First-principles data

crystal & space group & method & remark & result & experimental value \\
\hline
TaNbC & No. 156 & PET-OMAD-S (machine-learned potential) & without LO-TO splitting & highest zone-center phonon frequency 652 cm⁻¹ & - \\
HfMn6Sn6 & P6/mmm & DFT-PBE & - & density of states within about 0.4 eV of the Fermi level 0.524 states/eV per atom; spin polarisation near the Fermi level -2.76 %; largest spin moment on one atom 2.201 μB & ordered moment 2.18 μB (powder, for Mn, 2 K, neutron diffraction) \\